Calculated properties

[MACE-MPA-0 (machine-learned potential)] Au3AlGa2O6 [C2/m]: bulk modulus = 139 GPa
[DFT (r2SCAN)] tetragonal LaSeF: volume = 21 Å³/atom
[r²SCAN+rVV10] Sn2WMoS8 [P3m1]: volume = 20 Å³/atom
[r²SCAN+D3(BJ)-ATM] Al2ZnGeN4 [I-4, no. 82]: volume = 11 Å³/atom
[PET-OMAD-S (machine-learned potential)] AgAl7 [Cmmm, no. 65]: volume = 16 Å³/atom
[SevenNet-0+D3(BJ) (machine-learned potential)] Cd4ZnS3Te2 [R3m]: elastic constant C44 = 7.93 GPa, Poisson's ratio (Hill average) = 0.400, longitudinal speed of sound in a polycrystal = 3.487 km/s, transverse speed of sound in a polycrystal = 1.425 km/s, elastic Debye temperature = 159.3 K
[PET-MAD-S 1.6 (machine-learned potential)] NaMg2AlSe4 [I-42m, no. 121]: elastic constant C44 = 24.25 GPa, Poisson's ratio (Hill average) = 0.341, longitudinal speed of sound in a polycrystal = 4.371 km/s, transverse speed of sound in a polycrystal = 2.147 km/s, elastic Debye temperature = 241.0 K
[r²SCAN+rVV10] ReFeB2 [Amm2, no. 38]: calculated band gap = 0.0 eV
[SevenNet-0 (machine-learned potential)] CrRh2 [Cmcm, no. 63] (remark: doubtful: it relaxed to a cell whose proportions differ from the given one's by over 8%; without LO-TO splitting): highest zone-center phonon = 250 cm-1
[DFT (r2SCAN)] C54 RuAl2, (001) biaxial strain, ε = -2% (remark: without LO-TO splitting): highest zone-center phonon = 485 cm-1
[vdW-DF3-opt1] MgZrCo [Cmcm], at 3 GPa: density of states within about 0.2 eV of the Fermi level = 0.675 states/eV per atom
[r²SCAN-L] Hf2MnRh [P4/mmm] (remark: doubtful): mean Fermi velocity = 3.009 10⁵ m/s
[DFT (r2SCAN)] Ba2CuAuO4 [P4/mmm], -1% biaxial strain in the (100) plane: volume = 17 Å³/atom
[DFT-PBEsol] B2 PdCu, at a pressure of 12 GPa: density of states within about 0.2 eV of the Fermi level = 0.949 states/eV per atom, mean Fermi velocity = 3.219 10⁵ m/s
[DFT-PBEsol] ordered Mg0.25Zn0.75Se [P-43m, no. 215]: volume = 23 Å³/atom
[optB88-vdW] Hg3SbS4 [P-43m, no. 215]: lowest optical phonon at the zone centre (negative if imaginary) = 19.50 cm⁻¹
[DFT-PBEsol] ordered Sr0.5Ca0.5PtGa2 [Amm2, no. 38]: resistivity at 300 K = 28 μΩ cm
[HSEsol] LuCuSi [P6_3mc, no. 186]: volume = 17 Å³/atom [lab value: LuCuSi (P63/mmc): volume = 17.33 Å³/atom (diffraction)]
[DFT-PBEsol] Sc3AgAl2 [P4/mmm, no. 123], at the lattice parameters of Sc3CuAl2 (remark: without LO-TO splitting): highest zone-center phonon = 314 cm-1
[MACE-MPA-0 (machine-learned potential)] Ba2YAlO5 [Imma, no. 74] (remark: without LO-TO splitting): highest zone-center phonon = 741 cm-1
[DFT (r2SCAN)] AgRu7 [P4/mmm, no. 123], at the lattice parameters of AgCu7: calculated band gap = 0.0 eV
[DFT (r2SCAN)] In5PAs4 [I-4m2], +2.4% biaxial strain in the (001) plane, other dimensions held: energy relative to the unstrained cell = 12.47 meV/atom, mean in-plane stress, positive in tension = 2.804 GPa
[vdW-DF-C09] K2ZnGeO4 [I-4, no. 82]: volume = 15 Å³/atom
[DFT (r2SCAN)] Zr2O [P-3m1] (remark: without LO-TO splitting): highest zone-center phonon = 406 cm-1